{"compound": "Cu2CdTiS4", "space_group": "I-42m", "system": "-2.25% biaxial strain in the (110) plane", "method": "PBE", "computed smallest direct gap [eV]": 0.775}
{"compound": "In2GaAlO6", "space_group": "P-6m2", "method": "LDA", "computed smallest direct gap [eV]": 1.818}
{"compound": "BiSb5Se9", "system": "sheet, uniaxial strain of +0.8% in the sheet plane, transverse to the shortest primitive vector", "method": "HSE06@PBE", "computed smallest direct gap [eV]": 1.261}
{"compound": "YSc4GaN6", "space_group": "P4mm", "method": "r2SCAN", "computed smallest direct gap [eV]": 0.408}
{"compound": "Ba2PTaO6", "space_group": "Fm-3m, No. 225", "method": "PBE", "computed smallest direct gap [eV]": 1.985}
{"compound": "PtCs2C2", "space_group": "P-3m1, No. 164", "method": "HSEsol", "computed smallest direct gap [eV]": 1.909}
{"compound": "In3ScO6", "space_group": "R3, No. 146", "system": "(0001) in-plane biaxial strain of +0.8%", "method": "PBE0", "computed smallest direct gap [eV]": 4.253}
{"compound": "Ga4SnSiO10", "space_group": "Amm2", "system": "on the lattice of Al4SnSiO10", "method": "HSE06@PBE", "computed smallest direct gap [eV]": 5.016}
{"compound": "HT-CoLiO2", "method": "GW (G₀W₀@PBEsol)", "computed smallest direct gap [eV]": 1.848}
{"compound": "fluorite-type SnO2", "space_group": "Fm-3m, No. 225", "system": "cell parameters taken from ZrO2", "method": "PBEsol", "remark": "doubtful", "computed smallest direct gap [eV]": 1.620, "experiment": "unstrained SnO2 (rutile, P42/mnm): band gap 3.7 eV (0 K)"}
{"compound": "CdI2-type SnSe2", "system": "-1.5% [0001] uniaxial strain", "method": "PBE+D3(BJ)", "computed smallest direct gap [eV]": 0.671, "experiment": "unstrained SnSe2 (P-3m1): smallest direct gap 1.62 eV (optical measurement)"}
{"compound": "rhombohedral Bi2Se3", "system": "(0001) in-plane biaxial strain of +3%", "method": "PBE0", "computed smallest direct gap [eV]": 0.904, "experiment": "unstrained Bi2Se3 (tetradymite, R-3m): band gap 0.27 eV (298 K)"}
{"compound": "Al4N3F3", "space_group": "C2, No. 5", "method": "GW (G₀W₀@PBEsol)", "computed smallest direct gap [eV]": 5.071}
{"compound": "ordered In0.6Ga0.4P0.4As0.6", "space_group": "R3m, No. 160", "system": "(0001) in-plane biaxial strain of +1%", "method": "HSE06", "computed smallest direct gap [eV]": 0.616}
{"compound": "AgBiI4", "space_group": "Imma", "method": "vdW-DF", "computed smallest direct gap [eV]": 1.228, "experiment": "AgBiI4 (alloy, Fd-3m): smallest direct gap 1.8 eV (film, UV-vis absorption)"}
{"compound": "Zn2CdTe3", "space_group": "C2221, No. 20", "method": "rev-vdW-DF2", "computed smallest direct gap [eV]": 0.844}
{"compound": "Cs6OI4", "space_group": "R-3c, No. 167", "method": "HSE06@PBE", "computed smallest direct gap [eV]": 3.229}
{"compound": "ordered In0.5Ga0.5Se", "space_group": "P-6m2, No. 187", "system": "cell parameters taken from InGaS2", "method": "HSE06@PBE", "computed smallest direct gap [eV]": 1.662}
{"compound": "2H-MoTe2", "space_group": "P63/mmc, No. 194", "method": "HSE06@PBE", "computed smallest direct gap [eV]": 1.382, "experiment": "smallest direct gap 1.06 eV (roughly, as the A exciton's energy, at an unstated temperature, by spectroscopic ellipsometry, on exfoliated multilayer flakes)"}
{"compound": "ordered CdSe0.4Te0.6", "space_group": "R3m, No. 160", "method": "HSE06", "computed smallest direct gap [eV]": 1.030}
{"compound": "Be4HgTe5", "space_group": "I-4, No. 82", "method": "HSE06@PBE", "computed smallest direct gap [eV]": 3.027}
{"compound": "zinc-blende GaAs", "space_group": "F-43m", "system": "+4.5% uniaxial strain along [110], other dimensions held", "method": "HSE06", "computed smallest direct gap [eV]": 0.561, "experiment": "unstrained GaAs (sphalerite, F-43m): band gap 1.43 eV (at Γ)"}
{"compound": "TiSnPb2O6", "space_group": "Amm2, No. 38", "method": "PBE+U", "computed smallest direct gap [eV]": 1.656}
{"compound": "HgBr2", "space_group": "P42/nmc, No. 137", "system": "(001) in-plane biaxial strain of -1%", "method": "LDA", "computed smallest direct gap [eV]": 1.092, "experiment": "unstrained HgBr2 (Cmc21): band gap 3.5 eV (end member of Hg(Br,I)2 series)"}